DFT results

| crystal | symmetry | case | theory | remark | result | experiment |
|---|---|---|---|---|---|---|
| HgPbTe₂ | P4̄m2 | - | HISS+SOC | - | calculated band gap 0.24 eV | - |
| Ca₂AsPS₆ | R3 | - | rev-vdW-DF2 | - | min. optical phonon freq. at Γ (imag. as negative) 42.87 cm-1 | - |
| SrYAgSe₃ | C2/m | - | PET-MAD-S 1.6 (machine-learned potential) | - | volume per atom 26.4 A^3/atom | - |
| VW₃ | P4/mmm | - | HSE06 | - | Debye temperature Θ_D from the average sound velocity 376.5 K | - |
| MoW₃O₆ | R3 | - | PBEsol+DMFT | - | long-time d-shell moment in the paramagnet (maximum over sites) 0.020 μB; maximum short-time (τ = 0) d-shell moment 1.589 μB; effective mass enhancement 1.028 | - |
| Pb2AlNbO6 | Fm-3m | - | HISS | - | volume per atom 11.9 A^3/atom | - |
| CoNi₂Cu₃Sn₆ | R3̄ | - | r²SCAN | - | DOS within ~0.4 eV of E_F 0.479 states/eV per atom; highest Gamma-point phonon wavenumber of the calculated cell 246.7 cm-1; energy of mixing ΔE_mix (reference states: NiCuSn₂ and CoCuSn₂, both in space group P3̄m1) 0.658 meV per atom | - |
| SrCo2B2N | I4/mmm | at 5 GPa | r²SCAN | - | volume per atom 10.7 A^3/atom | - |
| molybdenum diarsenide (MoAs₂) | C2/m | - | LDA | - | DOS within ~0.2 eV of E_F 0.375 states/eV per atom | - |
| rhombohedral elemental sulfur | R3̄ | 1 GPa | HSE06+D3 | - | relative change in volume ΔV/V_0 -10.85 % | - |
| In2S | Cmcm | - | optB86b-vdW | - | DOS within ~0.2 eV of E_F 0.230 states/eV per atom | - |
| Al₂NP | P3m1 | 7.5 GPa | r²SCAN | - | relative change in volume ΔV/V_0 -5.356 % | - |
| Na₂MnSnCl₆ | R3 | - | HISS | - | min. optical phonon freq. at Γ (imag. as negative) 74.38 cm-1 | - |
| HfNi6Ge | P-6m2 | - | r²SCAN | - | D_calc 10.57 g/cm^3; average nearest-neighbor distance 2.499 angstrom; cell length a 5.139 angstrom; c-axis length 4.144 angstrom; mean distance between the germanium site and the 12 closest atoms 2.561 angstrom | - |
| Sc₂SbAsO₆ | R3m | (101̄0) biaxial strain, ε = -1.6% | LDA | - | strain-induced change in total energy 3.014 meV per atom; mean biaxial stress (tension positive) -2.195 GPa | - |
| CsKMg₂Sb₂ | P4mm | - | SCAN | - | calculated direct band gap 1.515 eV | - |
| magnesium carbodiimide (MgCN₂) | P6₃/mmc | [11̄00]–[0001] shear strain: +4.5% | PBEsol | - | low-frequency dielectric constant 8.5 | - |
| wurtzite gallium mononitride | P6₃mc | - | HSE06+BSE | - | index of refraction at 589 nm (excitons included) 2.461 | refractive index = 2.33 |
| TeSeO₆ | R3̄ | +2.4% [0001] uniaxial strain, lateral dimensions fixed | N12-SX | - | calculated band gap 2.34 eV | - |
| NbPt₂Se₃Te₃ | P3m1 | - | rVV10 | - | DOS within ~0.2 eV of E_F 0.450 states/eV per atom; G_VRH 24.88 GPa; isotropic Young's modulus in the Voigt–Reuss–Hill (VRH) scheme 63.01 GPa; elastic constant C11 123.0 GPa; elastic constant C12 38.39 GPa; elastic constant C13 27.99 GPa | - |
| zirconium dialuminide (ZrAl₂) | P6/mmm | uniaxial strain ε = -3% along [11̄00] | HSE06 | - | min. optical phonon freq. at Γ (imag. as negative) 138.3 cm-1 | - |
| CoAuAgIn₂ | P3m1 | - | PBEsol+DMFT | - | long-time d-shell moment in the paramagnet (maximum over sites) 0.861 μB; maximum short-time (τ = 0) d-shell moment 1.581 μB; effective mass enhancement 2.058 | - |
| ZrWFe₂ | P4/mmm | - | PBEsol+DMFT | - | long-time d-shell moment in the paramagnet (maximum over sites) 0.964 μB; maximum short-time (τ = 0) d-shell moment 1.936 μB; effective mass enhancement 2.304 | - |
| Sr2AlFeO6 | Fm-3m | - | PBEsol | not the ground state | total magnetic moment per atom 0.30 Bohr magnetons per atom | - |
| ZnSiGeO₅ | C2/c | - | r2SCAN+D3(BJ) | - | calculated band gap 3.20 eV | - |
| InGaAl2P3Sb | Cm | - | LDA | doubtful: it includes the strain energy of another functional's geometry | formation enthalpy -0.34 eV per atom | - |
| stishovite (SiO2) | P42/mnm | -3% uniaxial strain along [100] | r²SCAN | - | volume per atom 7.7 A^3/atom | unstrained SiO2 (P42/mnm): volume = 7.79 Å³/atom (diffraction) |
| RbPbTlBr6 | P312 | +1.5% biaxial strain in the (11-20) plane | PBEsol+D3 | doubtful: it relaxed to a cell whose proportions differ from the given one's by over 8% | strain-induced change in total energy 0.210 meV per atom; mean biaxial stress (tension positive) 0.083 GPa | - |
| Be₂F₃I | Cm | - | HSE06+D3 | - | min. optical phonon freq. at Γ (imag. as negative) 39.33 cm-1 | - |
| aluminum(III) oxide (Al₂O₃) | Pnma | - | HSE06 | - | calculated direct band gap 5.511 eV | Al2O3 (sapphire, R-3c): band gap = 9.0 eV (300 K) |
| Zn3SeTe2 | Pmm2 | - | PET-MAD-S 1.6 (machine-learned potential) | - | bulk modulus K 50 GPa | - |
| MoRu₃Cu₂ | P4/mmm | - | PBEsol | - | bulk modulus K 252 GPa | - |